Simulation summary

| crystal | space group | case | functional | result | expt. |
|---|---|---|---|---|---|
| tetragonal Ga4PtRu2 (107) | No. 139 | - | r2SCAN meta-GGA | surface energy γ 1.41 J/m2 | - |
| LiCd2Al5Te10 | C2 | - | r²SCAN+rVV10 | density 4.81 g/cm³; energy above the lowest-energy combination of other phases 24 meV per atom; crystal binding energy relative to isolated atoms 3.26 eV/atom | - |
| orthorhombic Be6BPO4N4 | No. 31 | - | r²SCAN+rVV10 | magnetic moment per atom 0.00 Bohr magnetons per atom | - |
| orthorhombic PtIr2Rb2Ge3 | No. 63 | - | r2SCAN meta-GGA | compression modulus 45 GPa | - |
| rhombohedral NiZnF6 | No. 148 | - | HSEsol | formation energy from the elements -1.93 eV/atom | - |
| orthorhombic silver metaantimonate (AgSbO3) | No. 63 | - | SCAN | formation energy from the elements -1.01 eV/atom | - |
| defect chalcopyrite CdIn2Se4 | I-4 | - | r2SCAN meta-GGA | optical dielectric constant calculated with r2SCAN 6.71 | - |
| monoclinic mercuric molybdate (HgMoO4) | No. 15 | (111) facet | r²SCAN+U | surface energy γ 0.32 J/m2 | - |
| trigonal zinc monoselenide (ZnSe) | No. 164 | - | r²SCAN+rVV10 | V/N 27.8 Å³ per atom | ZnSe (F-43m): volume 22.55 Å³/atom (diffraction) |
| hexagonal Sc4C2SbH2 | No. 194 | - | r2SCAN meta-GGA | weighted surface energy of the Wulff shape 0.95 J/m2; surface area fraction of the dominant form on the equilibrium crystal shape 50 %; flatness of the crystal's equilibrium form 1.75; equilibrium crystal shape (ECS) elongation 1; particle sphericity from the Wulff construction 0.81; formation energy of a 5-nanometer particle -0.686 eV/atom | - |
| CuBS2 | Pna21 | - | r2SCAN meta-GGA | density 4.07 g/cm³; crystal binding energy relative to isolated atoms 4.44 eV/atom | - |
| tetragonal ordered Sn0.5Si0.5O2 | No. 141 | - | HSE06 hybrid DFT | calculated direct band gap 4.33 eV; calculated band gap with SOC 4.33 eV; density 5.54 g/cm³; energy above the lowest-energy combination of other phases 176 meV per atom | - |
| trigonal Zn7Cu2Mg12 (0001) | No. 147 | - | the study of adsorption in HSE06+D4 (starting from r²SCAN's structures) | HSE06-D4 E_ad of Cl -1.82 eV; E_ads of OH (HSE06+D4) -1.58 eV; HSE06+D4 adsorption energy difference ΔE_Cl* − ΔE_OH* -0.24 eV | - |
| BaNi5Ga3 | P4/mbm | - | r2SCAN meta-GGA | calculated electronic band gap 0.00 eV | - |
| rhombohedral boron monosulfide (BS) | No. 160 | - | HSE06+D3 | calculated electronic band gap 2.78 eV | BS (rhombohedral (r-BS), R-3m): optical gap 3.1 eV (powder, absorption onset at 400 nm, p-type, UV-vis absorption) |
| monoclinic CdCu2GeSe3S | No. 8 | - | r²SCAN+rVV10 | modulus of elasticity in shear 25 GPa; elastic modulus (E) 68 GPa | - |
| OsB | P-6m2 | - | r2SCAN meta-GGA | formation energy from the elements -0.27 eV/atom | - |
| triclinic SnFe2Se5 | No. 2 | nonmagnetic calculation | r²SCAN+rVV10 | density 6.81 g/cm³; crystal binding energy relative to isolated atoms 3.67 eV/atom | - |
| monoclinic Sn6As4OS | No. 8 | - | r2SCAN meta-GGA | formation energy from the elements -0.23 eV/atom | - |
| tetragonal TiSr2GeO6 | No. 123 | - | HSE06 hybrid DFT | calculated electronic band gap 3.05 eV | - |
| Lu2W3O12 | Pbcn | - | r2SCAN meta-GGA | calculated electronic band gap 5.12 eV | - |
| monoclinic Hf2CsTe3Se | No. 11 | - | r²SCAN+rVV10 | compression modulus 28 GPa | - |
| rhombohedral In3Te4 | No. 166 | - | r²SCAN+rVV10 | V/N 31.0 Å³ per atom | - |
| orthorhombic Ni2BiLi3O6 | No. 70 | - | r²SCAN+U | density 6.27 g/cm³; energy above the lowest-energy combination of other phases -21 meV per atom | - |